DFT-r2SCAN run on Ag5Y4Mg in P4/mmm, No. 123 finished: unit-cell edge length a = 3.594 Å, lattice parameter c = 17.66 Å
DFT-r2SCAN run on AlB2-type titanium diboride in P6/mmm, No. 191, La incorporated on the Ti sublattice, 1-in-8 replacement finished: unit-cell edge length a = 3.076 Å, lattice parameter c = 3.423 Å, mean dopant-site bond length (CN = 12) = 2.583 Å, relative change in mean atomic volume = 9.448 %
DFT-r2SCAN run on InRu4Nb3 in R-3m, No. 166, Cu incorporated on the Ru sublattice (next to 1 In, 7 Nb and 6 Ru), 1-in-16 replacement finished: unit-cell edge length a = 4.476 Å, lattice parameter c = 21.93 Å, mean dopant-site bond length (CN = 14) = 2.904 Å, relative change in mean atomic volume = -0.215 %
DFT-PBEsol run on WCrN2 in Cm, No. 8 finished: unit-cell edge length a = 4.910 Å, cell parameter along the b axis = 2.875 Å, lattice parameter c = 5.508 Å
DFT-r2SCAN run on dinickel orthosilicate spinel, P incorporated on the Si sublattice, 1-in-8 replacement finished: unit-cell edge length a = 8.049 Å, mean dopant-site bond length (CN = 4) = 1.556 Å, relative change in mean atomic volume = 0.273 %
DFT-r2SCAN run on InAg2 in P-62m, No. 189, Cd incorporated on the In sublattice (site 1 of 2), 1-in-9 replacement finished: unit-cell edge length a = 8.122 Å, lattice parameter c = 2.979 Å, mean dopant-site bond length (CN = 11) = 2.915 Å, relative change in mean atomic volume = -0.576 %
DFT-r2SCAN run on IrFeLaSi2 in I-4m2, No. 119 finished: unit-cell edge length a = 4.099 Å, lattice parameter c = 10.14 Å
DFT-r2SCAN run on Ta5Te2, Nb incorporated on the Ta sublattice (next to 13 Ta and 1 Te) in a sheet, 1-in-20 replacement finished: unit-cell edge length a = 3.460 Å, vertical height h between the lowest and highest atoms = 9.211 Å, mean dopant-site bond length (CN = 14) = 3.080 Å, relative change in area per atom = 0.078 %
DFT-r2SCAN run on Ta2VRu5 in Pbam finished: unit-cell edge length a = 5.343 Å, cell parameter along the b axis = 10.34 Å, lattice parameter c = 4.226 Å
DFT-r2SCAN run on SnZn2SiO6 in C2, No. 5, Bi incorporated on the Sn sublattice, 1-in-4 replacement finished: unit-cell edge length a = 10.26 Å, cell parameter along the b axis = 9.872 Å, lattice parameter c = 5.662 Å, mean dopant-site bond length (CN = 4) = 2.141 Å, relative change in mean atomic volume = 2.292 %
DFT-r2SCAN run on Zn4Cu3Ru in P4/mmm, No. 123 finished: unit-cell edge length a = 3.929 Å, lattice parameter c = 6.581 Å
DFT-HSE06 run on Ca2SnO4 in Pbam finished: unit-cell edge length a = 5.746 Å, cell parameter along the b axis = 9.757 Å, lattice parameter c = 3.266 Å, mass density = 4.767 g cm⁻³, average nearest-neighbor distance = 2.153 Å, average O nearest-neighbor distance = 2.083 Å [observed: a = 5.75, b = 9.699, c = 3.266 Å (orthorhombic Pb2PtO4-type, powder XRD, on the paper's own axes)]